First-principles data

ordered W₀.₅Mo₀.₅Te₂, 2D sheet, in-plane εxx = εyy = +1.6% by HSE06@PBE (remark: doubtful: the k-points may have missed a band edge, or a crossing of bands) => calculated band gap 1.4 eV
SnZrTe4, sheet by PBE => lattice constant a 3.986 Å, lattice constant b 7.248 Å, mean distance to the nearest neighbour 2.923 Å, height between the outermost atoms 3.576 Å, shortest distance from Te to its first shell of neighbours 2.912 Å, longest distance from Te to its first shell of neighbours 3.056 Å
Sc3Ru2 (P63/m) by PET-MAD-S 1.6 (machine-learned potential) (remark: without LO-TO splitting) => top optical phonon 370 cm⁻¹
orthorhombic ordered Ba₀.₅Ca₀.₅ZrO₃ (Imm2, no. 44), -1.5% [100] uniaxial strain by PBE => lattice constant a 5.828 Å, lattice constant b 8.261 Å, lattice constant c 5.893 Å, density 5.336 g/cm³, mean distance to the nearest neighbour 2.187 Å, shortest distance from O to its first shell of neighbours 2.088 Å
alpha-OPb, -1% isotropic strain within the (001) plane by rev-vdW-DF2 => lattice constant a 3.992 Å, lattice constant c 5.120 Å, density 9.084 g/cm³, mean distance to the nearest neighbour 2.332 Å, shortest distance from O to its first shell of neighbours 2.332 Å, longest distance from O to its first shell of neighbours 2.332 Å [expt.: unstrained OPb (P4/nmm): a = 3.965, c = 4.996 Å (78 K, diffraction); unstrained OPb (litharge, tetragonal, P4/nmm): density 9.14 g/cm³ (specific gravity)]
tetragonal ordered Sc₀.₅Al₀.₅N (P4/mmm, no. 123), under biaxial strain of +2% in the (001) plane, other dimensions fixed by PBE (remark: without LO-TO splitting) => top optical phonon 602 cm⁻¹
willemite-II N₄Si₃ by PBEsol => mean electron mass 0.61 electron masses [expt.: N4Si3 (amorphous): electron mass 0.5 m_e (film, approximate value)]
cubic Ag₂LiPb (Fm-3m, no. 225) by PBEsol+D3(BJ) => density of states within about 0.2 eV of the Fermi level 0.254 states/eV per atom, mean Fermi velocity 9.685 10⁵ m/s
hexagonal Se₄TaW (P-6m2, no. 187) by rev-vdW-DF2 => density of states within about 0.2 eV of the Fermi level 0.425 states/eV per atom
trigonal MoN₄TaW₂ (P-3m1, no. 164), -2.4% isotropic strain within the (0001) plane by PBE => density of states within about 0.2 eV of the Fermi level 0.404 states/eV per atom
rhombohedral BGaP₂ (R3m, no. 160), +1% isotropic strain within the (0001) plane by PBE (remark: without LO-TO splitting) => top optical phonon 710 cm⁻¹
NbSSe, 2D sheet by LDA (remark: doubtful) => work function 5.9 eV
rhombohedral ordered ZnS₀.₂Se₀.₈ (R3m, no. 160), under biaxial strain of +1% in the (0001) plane, other dimensions fixed by PBE+D3(BJ) => mean electron mass 0.11 electron masses
Zn8S5Se3 (P3m1) by WC => hole mass (harmonic mean over directions) 0.411 m_e
ZrSe2, sheet by PBEsol => ionization potential 5.5 eV
In4BrClI2 (Cm), at 0.5 GPa by PBEsol => lattice constant a 15.18 Å, lattice constant b 4.507 Å, lattice constant c 9.088 Å, density 5.485 g/cm³, mean distance to the nearest neighbour 3.052 Å, shortest distance from In to its first shell of neighbours 2.914 Å